compound; space group; functional; result; observed
Y2WO6; P212121; hybrid DFT (HSE06); computed least direct gap 4.85 eV; -
tetragonal SnZn₂SiP₄; I-4, #82; hybrid DFT (HSE06); "computed least direct gap 2.20 eV; computed band gap with spin-orbit coupling 2.00 eV; density 3.99 g/cm³; energy above competing phases 8 meV/atom"; -
monoclinic LaC₂IO₆; C2/c, #15; hybrid DFT (HSE06); computed least direct gap 4.37 eV; -
rhombohedral Ba₃SeO₆; R-3, #148; hybrid DFT (HSE06); computed least direct gap 4.67 eV; -
triclinic NbHg₇Tl₁₆Te₁₆; P1, #1; hybrid DFT (HSE06); computed least direct gap 0.92 eV; -
orthorhombic CuLuO₃; Pnma, #62; hybrid DFT (HSE06); "computed least direct gap 1.83 eV; density 8.66 g/cm³; energy above competing phases 122 meV/atom"; -
alacranite (As₈S₉); -; hybrid DFT (HSE06); computed least direct gap 2.40 eV; -
BaSnO2; P21/c; hybrid DFT (HSE06); computed least direct gap 2.16 eV; -
monoclinic CdPb₂O₂Cl₂; C2/m, #12; hybrid DFT (HSE06); computed least direct gap 3.50 eV; -
rhombohedral WIn₆O₁₂; R-3, #148; hybrid DFT (HSE06); "computed least direct gap 3.77 eV; computed band gap with spin-orbit coupling 3.76 eV"; -
fluorite CaF₂; -; hybrid DFT (HSE06); computed least direct gap 9.81 eV; smallest direct gap = 12.1 eV (far-UV reflectance)
triclinic CoW₇P₁₆O₅₆; P-1, #2; r2SCAN+U; computed least direct gap 1.26 eV; -
AlN; -; hybrid DFT (HSE06); computed least direct gap 5.63 eV; band gap = 6.0 eV (direct)
K3NaH4; Pm-3m; hybrid DFT (HSE06); computed least direct gap 3.25 eV; -
monoclinic OsSbTe; P2₁/c, #14; hybrid DFT (HSE06); computed least direct gap 1.97 eV; -
orthorhombic Sc₂TeS₂; Immm, #71; hybrid DFT (HSE06); "computed least direct gap 2.11 eV; computed band gap with spin-orbit coupling 1.47 eV"; -
orthorhombic MnBa₂O₄; Pnma, #62; DFT (r2SCAN); "computed least direct gap 0.81 eV; computed band gap with spin-orbit coupling 0.81 eV"; -
Ag2CdSnSe3S; Cm; hybrid DFT (HSE06); "computed least direct gap 0.82 eV; computed band gap with spin-orbit coupling 0.78 eV"; -
monoclinic NbCrCaSrO₆; Pc, #7; hybrid DFT (HSE06); "computed least direct gap 3.93 eV; computed band gap with spin-orbit coupling 3.90 eV"; -
orthorhombic Hf₂LiN₃; Immm, #71; hybrid DFT (HSE06); "computed least direct gap 1.83 eV; computed band gap with spin-orbit coupling 1.55 eV"; -
tetragonal Ga₂BiSe₄; P4/nnc, #126; hybrid DFT (HSE06); "computed least direct gap 2.84 eV; computed band gap with spin-orbit coupling 2.02 eV"; -
triclinic Nb₂Li₆O₇; P-1, #2; hybrid DFT (HSE06); "computed least direct gap 1.46 eV; computed band gap with spin-orbit coupling 1.32 eV; density 3.85 g/cm³; energy above competing phases 60 meV/atom"; -
La3Cu3Bi4; I-43d; hybrid DFT (HSE06); "computed least direct gap 0.60 eV; computed band gap with spin-orbit coupling 0.27 eV"; -
tetragonal Bi₂Ba₃O₆; I4/mmm, #139; hybrid DFT (HSE06); computed least direct gap 1.67 eV; -